Task: estimate the PBEsol result for moganite (SiO2) [C2/c, #15].
Answer: V/N 13 Å³/atom
Experimentally, it has a volume of 12.67 Å³/atom (298 K, diffraction).

Task: estimate the evGW0@r2SCAN result for NaInW2O8 [P-3m1].
Answer: calculated minimum vertical band gap 6.966 eV

Q: What does HSE12 give for tetragonal BaAu2Ga2 [I4/mmm, #139] (uniaxial [001] strain of +0.75%)?
A: The V/N is 24 Å³/atom.

Q: What does MS1 give for hexagonal Ta3B2S [P63/mmc, #194]?
A: The average DOS within approximately ±0.4 eV of the Fermi level is 0.299 states/eV per atom.

Task: estimate the PBEsol result for tetragonal BaAl2AgGe [I4mm, #107].
Answer: lowest optical phonon frequency at Γ (imaginary shown as negative) 93.14 1/cm, basal-plane ρe-ph at 300 K 16.31 μΩ·cm, c-axis resistivity due to electron-phonon scattering at 300 K 141.5 μΩ·cm, electron-phonon coupling parameter 0.267 and conduction-electron mean free path at 300 K 12.12 nm

Q: What does r2SCAN give for D019 WCo3 [P63/mmc] (+3% biaxial strain in the (10-10) plane, other dimensions held)?
A: The average DOS within approximately ±0.2 eV of the Fermi level is 0.512 states/eV per atom, the spin polarisation near the Fermi level is 6.98 %, the maximum local spin moment is 0.970 Bohr magnetons, the strain energy is 36.88 meV atom⁻¹ and the mean in-plane normal stress in the tension-positive convention is 16.36 GPa.

Task: estimate the HSE06 result for trigonal B3As2N [P3m1, #156].
Answer: calculated minimum vertical band gap 0.315 eV

Task: estimate the PBEsol result for tetragonal HfGeO4 [I-4m2, #119].
Answer: CBM effective mass 0.51 m₀